First-principles data

Q: What does r2SCAN give for Na3TaO4 (sodium orthotantalate) in #12?
A: The enthalpy of formation is -2.52 eV/atom.

Task: estimate the r²SCAN+rVV10 result for the zinc beryllium selenide ZnBeSe2 in #115.
Answer: density 4.91 g cm⁻³, E_compound − E_competing phases 26 meV atom⁻¹ and E_coh per atom 3.60 eV/atom

Q: What does r2SCAN give for ordered Zr0.2Ti0.8N in #87?
A: The modulus of elasticity in shear is 178 GPa and the Young modulus is 442 GPa.

Task: estimate the r²SCAN+rVV10 result for the calcium magnesium telluride CaMg2Te3 in #194.
Answer: density 4.67 g cm⁻³, E_compound − E_competing phases 38 meV atom⁻¹ and E_coh per atom 3.50 eV/atom

Task: estimate the r²SCAN+D4 result for SbSeCl in #150.
Answer: sliding energy barrier 0.75 meV Å⁻² and sliding energy barrier (higher value if there are two interlayer gaps) 1.55 meV Å⁻²

Q: What does r2SCAN give for the potassium palladium hydride K3PdH3 in #136?
A: The magnetization M is 0.00 Bohr magnetons per atom.

Q: What does r2SCAN give for the iridium mercury tin telluride Ir9HgSn8Te2 in #164?
A: The enthalpy of formation is -0.22 eV/atom.

Q: What does G0W0 from r²SCAN give for Ta3InCdHgTl2O14 in #15?
A: The calculated Eg^G₀W₀ is 2.50 eV.

Q: What does r2SCAN give for Sc2AsP in I41/amd?
A: The mean atomic volume is 19.7 Å3/atom.

Q: What does r2SCAN give for the lanthanum gallium oxide La4Ga6O15 in #46?
A: The incompressibility is 130 GPa.

Task: estimate the HSE06 (on a learned potential's structures, which DFT didn't relax again where its forces were small, with any size correction from that potential's own relaxations, and in HSE06's lattice) result for the aluminum chromium vanadium oxide AlCrV2O6 in #73.
Answer: Em (Cu_i, lowest-barrier path, HSE06) 1.11 eV

Q: What does r2SCAN give for a (110)-oriented surface of B2 AgMg in #221?
A: The E_vac − EF is 4.09 eV.

Task: estimate the r2SCAN result for CaW6O12 in R-3.
Answer: density 9.30 g cm⁻³, E_compound − E_competing phases 76 meV atom⁻¹ and E_coh per atom 6.57 eV/atom

Task: estimate the r2SCAN result for Li3Cu2Al5S10 in I-42d.
Answer: mean atomic volume 19.0 Å3/atom

Task: estimate the r2SCAN result for WFr3AsSe3 in #62.
Answer: incompressibility 14 GPa

Q: What does r2SCAN give for a (11-1)-oriented surface of sodium lithium tungsten oxide NaLi3WO5 in #2?
A: The surface energy is 0.57 J/m^2.

Q: What does r2SCAN give for the zinc gallium sulfide Zn2Ga2S5 in #5?
A: The magnetization M is 0.00 Bohr magnetons per atom.

Task: estimate the PBEsol result for cubic CaSiO3 perovskite in Pm-3m.
Answer: enthalpy of formation -2.96 eV/atom
In the lab, CaSiO3 (amorphous) shows a formation enthalpy of -382.65 kcal/mol, or -3.3187 eV/atom.

Q: What does r²SCAN+rVV10 give for a (101)-oriented surface of barium copper indium sulfide BaCuInS3 in #33 (remark: may be polar)?
A: The surface energy is 0.63 J/m^2.

Q: What does r²SCAN+rVV10 give for Ag4Co3ReTe16 in P-1 (remark: the magnetic order is undecided)?
A: The magnetization M is 0.02 Bohr magnetons per atom.

Q: What does r2SCAN give for NaZr7Si7Te7 in Fmmm?
A: The Wulff-shape surface energy Σγ_hkl A_hkl/ΣA_hkl is 0.27 J/m^2, the Wulff area ratio A_{hkl}/A_total for the dominant form is 81 %, the flatness of the equilibrium crystal shape is 8.3, the elongation of the Wulff polyhedron is 1.05 and the sphericity of the equilibrium crystal shape is 0.49.

Q: What does r2SCAN give for the sodium magnesium niobium oxide Na3Mg2NbO6 in #70?
A: The calculated smallest direct gap is 4.29 eV.

Task: estimate the r2SCAN result for ScSr2O3F in #129.
Answer: magnetization M 0.00 Bohr magnetons per atom

Q: What does HSE06+D3 give for SnS (tin(II) sulfide) in #62?
A: The calculated bandgap energy is 0.49 eV.
When it is measured, the band gap is 1.06 eV (single crystal, XPS and inverse photoemission).

Task: estimate the r2SCAN result for a (010)-oriented surface of lanthanum scandium oxide La2Sc3O7 in #12.
Answer: surface energy 1.25 J/m^2

Task: estimate the r2SCAN result for Co31CrSi15B in #6 (remark: the magnetic order is undecided).
Answer: magnetization M 0.57 Bohr magnetons per atom

Q: What does r²SCAN+rVV10 give for Sc3Zr2Bi3 intermetallic in #193?
A: The incompressibility is 86 GPa.

Task: estimate the HSE06 result for Ga2ZnSiAs4 in #121.
Answer: calculated smallest direct gap 1.62 eV, calculated band gap including spin-orbit coupling 1.53 eV, density 4.96 g cm⁻³ and E_compound − E_competing phases 1 meV atom⁻¹

Task: estimate the r2SCAN result for NdTaO4 in C2/c.
Answer: static dielectric constant ε0 19.7
In the lab, it shows a static permittivity of 18.7 (M-type fergusonite, I2/a, ceramic, 300 K, infrared reflectivity fit).

Q: What does r²SCAN+rVV10 give for Pt7Te in I4/mmm?
A: The enthalpy of formation is -0.06 eV/atom.

Q: What does PBEsol give for the nickel zinc nitride Ni3ZnN in #221?
A: The enthalpy of formation is -0.21 eV/atom.

Task: estimate the the study of adsorption in HSE06+D4 (starting from r²SCAN's structures) result for a (001)-oriented surface of Hf4Si3As5 in #25 (remark: on one of two sides that nearly tie).
Answer: HSE06+D4 adsorption energy of hydrogen -0.51 eV